Calculated properties

In experiments on NaHSO4·H2O (Cc), the density is 2.103 g/cm³ (monoclinic, 286.65 K). Within r2SCAN+rVV10, monoclinic NaHSO4·H2O (Cc, monoclinic) is found to have a density of 2.22 g/cm³, an energy above competing phases of -2 meV/atom and a cohesive energy of 4.03 eV/atom. Within r2SCAN+rVV10, Cs2NaCuSe6 (C2) is found to have a volume of 30.8 Å³ per atom. triclinic Sn5Ca6Si7O30 (P-1, triclinic) was studied in r2SCANh, where its volume equals 11.8 Å³ per atom. Experimentally, MoF3 (R-3c) has an ordered moment of 3 μB (rhombohedral VF3 type, for Mo, approximate, neutron diffraction). rhombohedral MoF3 (R-3c, rhombohedral) was studied in PBE, where its largest atomic moment equals 1.61 μB, its magnetisation equals 0.00 T and its lead of parallel spins over the best other order equals -92 meV per magnetic atom. Within HSE06, orthorhombic CuNa2As (Cmcm, orthorhombic) is found to have a formation energy of -0.45 eV per atom. Within r²SCAN, LaRuPH (P4/nmm) is found to have a net magnetic moment of 0.00 μB per atom. Within r2SCAN+U, monoclinic CrFe2LiO4 (C2, monoclinic) is found to have a volume of 9.4 Å³ per atom. Fe3Ni3H2 (Cmmm) was studied in r²SCAN, where its theoretical band gap equals 0.00 eV. monoclinic UO3H (Cm, monoclinic) was studied in r2SCAN+rVV10, where its largest atomic moment equals 0.86 μB, its magnetisation equals 0.00 T and its lead of parallel spins over the best other order equals -2 meV per magnetic atom. tetragonal FeLu2O4 (I41/amd, tetragonal) was studied in r2SCAN+U, where its theoretical band gap equals 2.45 eV. cubic Pb3SrS4 (Pm-3m, cubic) was studied in r2SCAN with spin-orbit coupling, where its split-off energy of the valence edge in r2SCAN equals 0.008 eV, its spin splitting at the valence edge in r2SCAN equals 0.000 meV, its Rashba coefficient of the valence edge in r2SCAN equals 0.00 eV Å, its spin splitting at the conduction edge in r2SCAN equals 0.000 meV and its Rashba coefficient of the conduction edge in r2SCAN equals 0.00 eV Å. cubic AlMn2Li (Fm-3m, cubic) was studied in r²SCAN, where its largest atomic moment equals 3.92 μB, its magnetisation equals 0.00 T, its size of the spin polarisation at Fermi level equals 0.0 % and its lead of parallel spins over the best other order equals -121.7 meV per magnetic atom. tetragonal Ni2Sc2Sb (P4/mbm, tetragonal) was studied in r²SCAN, where its net magnetic moment equals 0.00 μB per atom. tetragonal Sn4AuCs5 (P4/n, tetragonal) was studied in r²SCAN, where its formation energy equals -0.34 eV per atom. Within r²SCAN, tetragonal Sn2TlCa (P4/mmm, tetragonal) is found to have a volume of 27.2 Å³ per atom. Within r²SCAN, triclinic Mn2Bi2Tl3Br13 (P1, triclinic) is found to have a formation energy of -0.97 eV per atom. Cs2SbCl6 (Fm-3m) was studied in r2SCAN+rVV10, where its density equals 3.66 g/cm³, its energy above competing phases equals -23 meV/atom, its cohesive energy equals 3.06 eV/atom and its states at Fermi level equals 0.47 per eV per atom. Within r²SCAN, orthorhombic ReRb2OF4 (Cmcm, orthorhombic) is found to have a formation energy of -2.58 eV per atom. monoclinic InTeI (P21/c, monoclinic) was studied in HSE06, where its theoretical band gap equals 2.41 eV. tetragonal Co2ScGe2 (I4/mmm, tetragonal) was studied in r²SCAN, where its volume equals 14.5 Å³ per atom. Within r²SCAN, tetragonal ZnFeMn2N (P4/mmm, tetragonal) is found to have a density of 6.85 g/cm³, a cohesive energy of 3.75 eV/atom and a states at Fermi level of 0.26 per eV per atom. tetragonal YGdH4 (P4/mmm, tetragonal) was studied in r²SCAN, where its formation energy equals -0.77 eV per atom. Within HSE06, orthorhombic Y2RbSbS5 (Cmc21, orthorhombic) is found to have a theoretical band gap of 2.18 eV. Within LDA, tetragonal Pt2Si (I4/mmm, tetragonal) (compare: elements) is found to have a theoretical band gap in LDA of 0.00 eV. triclinic Na2Mg(SeO4)2·2H2O (P-1, triclinic) was studied in r2SCAN+rVV10, where its density equals 3.25 g/cm³, its energy above competing phases equals -14 meV/atom and its cohesive energy equals 3.93 eV/atom. Within r²SCAN, orthorhombic Al3Zn6Ce (Cmcm, orthorhombic) is found to have a formation energy of -0.18 eV per atom. Experimentally, PtO2 (Pa-3) has a bulk modulus of 314 GPa. β-PtO2 was studied in r²SCAN, where its bulk modulus equals 237 GPa. Within r2SCAN+rVV10, trigonal Eu2BrF3 (P-3m1, trigonal) (remark: the magnetic order is undecided) is found to have a largest atomic moment of 6.74 μB, a magnetisation of 1.52 T and a lead of parallel spins over the best other order of 0.0 meV per magnetic atom. kesterite ZnCu2SiTe4 was studied in PBE, where its net magnetic moment equals 0.00 μB per atom. rhombohedral Hg3Sr2Ba2O7 (R-3m, rhombohedral) was studied in r²SCAN, where its volume equals 21.4 Å³ per atom. Within r²SCAN, tetragonal CuMnBaAs2 (P42/mmc, tetragonal) is found to have a net magnetic moment of 0.80 μB per atom. Sc4Mg2NiSi3 (Amm2) was studied in r²SCAN, where its formation energy equals -0.61 eV per atom.